First-principles data

Nb5N6 in P63/mcm was studied in r²SCAN, where its bulk elastic modulus equals 288 GPa. Within r²SCAN, ScMo2O6 in P42/mnm (treated as non-magnetic) is found to have a bulk elastic modulus of 238 GPa. Within r²SCAN, NbNiAs in Pnma is found to have a bulk elastic modulus of 201 GPa. Within r²SCAN, VWO4 in Pbcn is found to have a bulk elastic modulus of 237 GPa. Within r2SCAN+rVV10, RbHgSb in P63/mmc is found to have a bulk elastic modulus of 26 GPa. wurtsalt ZnZrN2 was studied in r2SCAN+rVV10, where its bulk elastic modulus equals 197 GPa. Fe3Co in P4/mmm was studied in r²SCAN, where its bulk elastic modulus equals 199 GPa. CoGeO3 in C2/c was studied in r²SCAN, where its bulk elastic modulus equals 135 GPa. Ti2S3 in C2/m was studied in r²SCAN, where its bulk elastic modulus equals 85 GPa. strontium magnesium tungstate in Fm-3m (treated as non-magnetic) was studied in r²SCAN, where its bulk elastic modulus equals 148 GPa. Within r²SCAN, ScAlCO in R-3m is found to have a bulk elastic modulus of 185 GPa. Within r²SCAN, Pd3Se in Cmcm is found to have a bulk elastic modulus of 112 GPa. La2IrGe3 in P6/mmm was studied in r²SCAN, where its bulk elastic modulus equals 91 GPa. Sr2Mg2P3 in C2/m was studied in r²SCAN, where its bulk elastic modulus equals 55 GPa. Sr4FeIrO8 in Cmmm was studied in r²SCAN, where its bulk elastic modulus equals 128 GPa. α-dicalcium silicate in P-3m1 was studied in r²SCAN, where its bulk elastic modulus equals 92 GPa. In experiments on Ca2SiO4 (P21/c), the bulk modulus is 103 GPa (powder). Ba8Sb4H2O in I4/mmm was studied in r²SCAN, where its bulk elastic modulus equals 35 GPa. Within r²SCAN, MgCoGa in P4122 is found to have a bulk elastic modulus of 102 GPa. alpha-manganese orthogermanate was studied in r2SCAN+U, where its bulk elastic modulus equals 121 GPa. Experiment gives it a bulk modulus of 123 GPa (olivine, powder, 300 K, high-pressure synchrotron x-ray diffraction). Within r²SCAN, ZnMoO4 in P2/c is found to have a bulk elastic modulus of 148 GPa. BaGdZn2Ge2 in P-3m1 was studied in r²SCAN, where its bulk elastic modulus equals 62 GPa. β-La2WO6 was studied in r²SCAN, where its bulk elastic modulus equals 130 GPa. Ti2NbTl in P4/mmm was studied in r²SCAN, where its bulk elastic modulus equals 118 GPa. trigonal yttrium oxysulfide was studied in r²SCAN, where its bulk elastic modulus equals 127 GPa.